Pb2HfNbO6 (No. 123) was studied in DFT (LDA), where its formation energy equals -2.62 eV per atom.

ordered Cs0.6K0.4Cl (No. 123) (cell parameters taken from Cs3Rb2Cl5) was studied in DFT-PBE, where its mean distance to the nearest neighbour equals 3.543 Å and its mean distance from the K site to its 8 nearest neighbours equals 3.486 Å.

Within revPBE, W4Ni3 (No. 42) is found to have a calculated band gap of 0.00 eV.

Ga3P2N (No. 9) was studied in DFT-PBE, where its volume equals 17.7 Å³ per atom.

Within DFT-PBE, ordered Ga0.2Al0.8P (No. 160) is found to have a calculated smallest direct gap of 2.090 eV.

Within PET-OMat-S (machine-learned potential), CrMoB4 (No. 187) is found to have an elastic constant C44 of 216.6 GPa.

Pb6SSe2Te3 (No. 12) was studied in LAK (remark: doubtful), where its electron effective mass equals 0.17 electron masses.

Within DFT-PBEsol, ZrPtGe2 (No. 31) (+2.4% isotropic strain within the (010) plane) is found to have a lattice constant a of 4.171 Å, a lattice constant b of 5.977 Å, a lattice constant c of 5.675 Å, a density of 10.13 g/cm³, a mean distance to the nearest neighbour of 2.609 Å and a shortest distance from Zr to its first shell of neighbours of 2.765 Å.

Within mBJ, Na6S5O (No. 157) is found to have an electron effective mass of 0.43 electron masses.

PtAg2Cu3 (No. 99) was studied in PET-OMat-S (machine-learned potential), where its shear modulus (Hill average) equals 34.85 GPa, its Young's modulus (Hill average) equals 95.97 GPa, its elastic constant C11 equals 170.8 GPa, its elastic constant C12 equals 95.46 GPa, its elastic constant C13 equals 124.6 GPa and its elastic constant C33 equals 138.4 GPa.

ordered Mg0.2Zn0.8O (No. 8) (-3.6% equibiaxial strain in (100), other strain components zero) was studied in DFT (LDA), where its electron effective mass equals 0.20 electron masses.

La2FeAlO6 (No. 123) was studied in PET-OMat-S (machine-learned potential), where its shear modulus (Hill average) equals 108.5 GPa, its Young's modulus (Hill average) equals 262.6 GPa, its elastic constant C11 equals 302.0 GPa, its elastic constant C12 equals 68.51 GPa, its elastic constant C13 equals 85.14 GPa and its elastic constant C33 equals 274.5 GPa.

Within WC, Ca3VN3 (No. 63) is found to have a formation energy of -1.43 eV per atom.

Within PET-OMAD-S (machine-learned potential), ZnSiN2 (P3m1) is found to have a bulk modulus of 182 GPa.

Li2HgSiTe4 (I-42m) was studied in DFT-r2SCAN, where its formation energy equals -0.54 eV per atom.

Within PBE+D3(BJ), ordered In0.25Ga0.75Te0.5Se0.5 (No. 156) (-0.8% isotropic strain within the (0001) plane) is found to have an energy relative to the unstrained cell of 1.103 meV/atom and a mean in-plane stress, positive in tension of -0.721 GPa.

Within DFT-r2SCAN, Ru5Pt3 (P-6m2) (+2% biaxial strain in the (0001) plane) is found to have a calculated band gap of 0.00 eV.

TiWAl6 (P4/mmm) (-2.4% biaxial strain in the (001) plane) was studied in PET-OMAD-S (machine-learned potential), where its lowest optical phonon at the zone centre (negative if imaginary) equals 128.4 cm⁻¹.

Within r2SCAN+D3(BJ), tin disulfide (SnS2) (No. 137) (remark: without LO-TO splitting) is found to have a highest zone-center phonon of 396 cm⁻¹. In experiments on SnS2 (P-3m1), the highest zone-centre phonon is 339 cm⁻¹ (single crystal, room-temperature far-infrared reflectivity).

Within PET-MAD-S 1.6 (machine-learned potential), CsRbLiInCl6 (No. 216) is found to have a formation energy of -1.95 eV per atom.

Within PET-MAD-S 1.6 (machine-learned potential), AlZrN2 (No. 166) is found to have a lowest optical phonon at the zone centre (negative if imaginary) of 219.6 cm⁻¹.

CaMg2Bi2 (No. 164) was studied in DFT (LDA), where its calculated band gap equals 0.60 eV.

Ti6C5 (No. 12) was studied in DFT (LDA), where its density of states within about 0.4 eV of the Fermi level equals 0.328 states/eV per atom.

ordered W0.5Mo0.5Co3 (No. 187) (at a pressure of 20 GPa) was studied in CHGNet 0.3.0 (machine-learned potential), where its volume equals 10.8 Å³ per atom.